Simulation summary

When lithium gallium sulfide (LiGaS$_2$) [P$\bar{3}$m1] (+3% biaxial strain in the (0001) plane, other dimensions held) is calculated with PET-OMAD-S+D3(BJ) (machine-learned potential), the energy relative to the unstrained cell is 16.33 meV/atom and the mean in-plane stress, positive in tension is 5.250 GPa. When NbWO$_4$ [I$\bar{4}$m2] is calculated with DFT-LDA, the density of states within about 0.2 eV of the Fermi level is 0.225 states/eV per atom. When a free-standing 2D crystal of MoReS$_2$Se$_2$ (+3% uniaxial strain in its plane, at right angles to a shortest lattice vector) is calculated with GGA-PBEsol, the transverse strain in the plane is -0.471 %. We ran PET-MAD-S 1.6 (machine-learned potential) on FeSi-type cobalt monosilicide (+1.5% biaxial strain in the (001) plane) and found that its volume is 10.7 Å³/atom. We ran PBE+D3(BJ) on In$_2$Ga$_2$SSe$_3$ [P3m1] (+2.4% biaxial strain in the (0001) plane) (remark: doubtful: the gap is so narrow that the bands may be inverted) and found that its mean electron mass is 0.10 m_e. When WSSe [P$\bar{6}$m2] is calculated with r2SCAN+rVV10 (remark: doubtful: it includes the strain energy of another functional's geometry), the energy of formation is -0.77 eV/atom. We ran r2SCAN+rVV10 on YIn2N3 [P-3m1] and found that its mean electron mass is 0.14 m_e. Experimentally, unstrained GaP (F-43m) has an electronic permittivity of 9.11. Experimentally, unstrained GaP (zincblende, F-43m) has a refractive index of 3.452 (about 540-590 nm where possible). We ran GGA-PBE on gallium(III) phosphide (GaP) [R$\bar{3}$m] (-2.4% biaxial strain in the (10-10) plane) (remark: doubtful) and found that its mean electronic relative permittivity is 12.28 and its long-wavelength refractive index (mean over directions) is 3.504. We ran r2SCAN meta-GGA on ZrTaWN3 [P3m1] and found that its volume is 10.9 Å³/atom. We ran GGA-PBE on Ta$_3$Nb$_5$N$_8$ [Imm2] (+2.4% uniaxial strain along [001]) and found that its lattice constant a is 2.959 Å, its lattice constant b is 22.26 Å, its lattice constant c is 5.281 Å, its density is 10.69 g/cm³, its mean distance to the nearest neighbour is 2.211 Å and its shortest distance from Nb to its first shell of neighbours is 2.217 Å. When Sc$_2$MgTl [Fm$\bar{3}$m] (on the lattice of Li2MgTl) is calculated with GGA-PBE, the density of states within about 0.2 eV of the Fermi level is 0.949 states/eV per atom and the mean Fermi velocity is 1.791 10⁵ m/s. When Pb$_2$ZrHfO$_6$ [P4/mmm] (on the lattice of Pb2ZrTiO6) is calculated with GGA-PBEsol, the hole mass (harmonic mean over directions) is 0.428 m_e. When a free-standing 2D crystal of SnGeSSe is calculated with HSE06@PBE (remark: doubtful: the k-points may have missed a band edge, or a crossing of bands), the theoretical band gap is 1.33 eV. We ran MACE-MPA-0 (machine-learned potential) on LaAlY$_2$O$_6$ [P3m1] and found that its volume is 13.3 Å³/atom. Experiment gives PbS (Fm-3m) a highest zone-centre phonon of 65 cm⁻¹ (at 300 K). We ran r2SCAN meta-GGA on galena (lead sulphide) (remark: without LO-TO splitting) and found that its top optical phonon is 41 cm-1. We ran MACE-MPA-0 (machine-learned potential) on W$_3$MoO$_{12}$ [P4] (+1.5% biaxial strain in the (001) plane) (remark: without LO-TO splitting) and found that its top optical phonon is 1010 cm-1. We ran GGA-PBEsol on rock-salt strontium telluride and found that its volume is 36.2 Å³/atom. When YFeCo$_3$B [P6/mmm] is calculated with GGA-PBE, the volume is 12.5 Å³/atom. We ran PET-OMAD-S (machine-learned potential) on BiSn [Fm$\bar{3}$m] (+2% uniaxial strain along [110], other dimensions held) and found that its energy relative to the unstrained cell is 2.586 meV/atom and its uniaxial stress, positive in tension is 1.307 GPa. We ran DFT-LDA on SnSc2Te4 [I-4m2] (at 4 GPa) and found that its theoretical band gap is 0.00 eV. We ran GGA-PBE on Sr$_3$MgNi$_{14}$ [R3m] and found that its energy of formation is -0.04 eV/atom. When YSc$_5$N$_6$ [P$\bar{3}$m1] is calculated with GGA-PBEsol, the volume is 11.7 Å³/atom. When Ga$_4$SeS$_3$ [P3m1] (-0.8% biaxial strain in the (0001) plane) is calculated with PBE0@PBE, the theoretical smallest direct gap is 3.165 eV. We ran PBE+D3(BJ) on BiNbC$_2$ [P3m1] and found that its energy of formation is 0.74 eV/atom. We ran GGA-PBEsol on Ru$_5$Cu$_3$ [Im$\bar{3}$m] (at 8 GPa) and found that its density of states within about 0.2 eV of the Fermi level is 1.472 states/eV per atom, its spin polarisation near the Fermi level is 47.98 % and its largest spin moment on one atom is 1.127 μB. In experiments on Li2O (Fm-3m), the band gap is 8.0 eV. When lithia (Li$_2$O) [Pn$\bar{3}$m] is calculated with GW (G₀W₀@PBEsol), the theoretical band gap is 4.44 eV. We ran PET-MAD-S 1.6 (machine-learned potential) on NbWCP [Pmma] and found that its volume is 13.3 Å³/atom. When GaAlAs$_2$ [Pmn2$_1$] is calculated with PET-MAD-S 1.6 (machine-learned potential), the volume is 22.9 Å³/atom. When Ca$_2$InCoO$_5$ [Cc] is calculated with r2SCAN meta-GGA, the net moment is 0.00 μB/atom. We ran GGA-PBE on MgZn5O6 [Cm] (+3.6% uniaxial strain along [001], other dimensions held) and found that its hole mass (harmonic mean over directions) is 0.542 m_e, its energy relative to the unstrained cell is 8.307 meV/atom and its uniaxial stress, positive in tension is 6.211 GPa. We ran PET-OMAD-S (machine-learned potential) on SnGeO$_4$ [Pmn2$_1$] (-2% uniaxial strain along [100]) and found that its energy relative to the unstrained cell is 4.501 meV/atom and its uniaxial stress, positive in tension is -6.775 GPa. When NbTi$_3$O$_8$ [P2/m] is calculated with GGA-PBE, the volume is 11.0 Å³/atom.